Calculated properties

[PBE] Hf4VC5 (space group I4/mmm): computed VBM–CBM gap = 0.0 eV
[PBEsol] tetragonal WSi2 (space group #139), (100) plane strained biaxially by -1% (remark: without LO-TO splitting): highest Γ-point phonon frequency = 467 cm-1 [experiment: WSi2 (I4/mmm): highest zone-centre phonon 450 cm⁻¹ (film, Raman scattering)]